- tetragonal AgO (space group P42/mmc): DFT (PBEsol) average volume per atom 14.3 Å3/atom [experimental value: AgO (C2/c): volume 13.33 Å³/atom (diffraction)]
- monoclinic PdWP8 (space group P2/c): r2SCAN meta-GGA average volume per atom 16.9 Å3/atom
- hexagonal PdLuAs (space group P-62m): r2SCAN meta-GGA average volume per atom 18.4 Å3/atom
- monoclinic In2LaI5 (space group P21/m): r2SCAN+rVV10 average volume per atom 39.7 Å3/atom
- monoclinic Nb5Se2S2 (space group C2/m): r2SCAN meta-GGA average volume per atom 18.0 Å3/atom
- orthorhombic Ga2S3 (space group Imm2): r2SCAN meta-GGA average volume per atom 21.9 Å3/atom [experimental value: Ga2S3 (Cc): volume 21.34 Å³/atom (294 K, diffraction)]
- nitratine (NaNO3) (space group R-3c): r2SCAN+rVV10 average volume per atom 11.8 Å3/atom [experimental value: volume 12.48 Å³/atom (293 K, diffraction)]
- cubic RuCrTa2 (space group Fm-3m): r2SCAN meta-GGA average volume per atom 15.2 Å3/atom
- tetragonal SnSrNa2S4 (space group I-42m): r2SCAN meta-GGA average volume per atom 25.5 Å3/atom [experimental value: SnSrNa2S4 (R3c): volume 24.32 Å³/atom (296 K, diffraction)]
- tetragonal SiO2 (space group I-42d): r2SCAN meta-GGA average volume per atom 14.9 Å3/atom [experimental value: SiO2 (P3221): volume 12.56 Å³/atom (diffraction)]
- orthorhombic PbZnNa2 (space group Cmcm): r2SCAN+rVV10 average volume per atom 26.5 Å3/atom
- tetragonal ZnCu2Pt (space group P4/mmm): r2SCAN meta-GGA average volume per atom 12.9 Å3/atom
- orthorhombic FeVP (space group Pnma): r2SCAN meta-GGA average volume per atom 11.3 Å3/atom
- cubic IrCaAs (space group P213): r2SCAN meta-GGA average volume per atom 21.6 Å3/atom
- tetragonal PtCs3H3 (space group P4/mmm): r2SCAN+rVV10 average volume per atom 27.0 Å3/atom
- tetragonal AgSrO2 (space group P4/mmm): r2SCAN meta-GGA average volume per atom 14.8 Å3/atom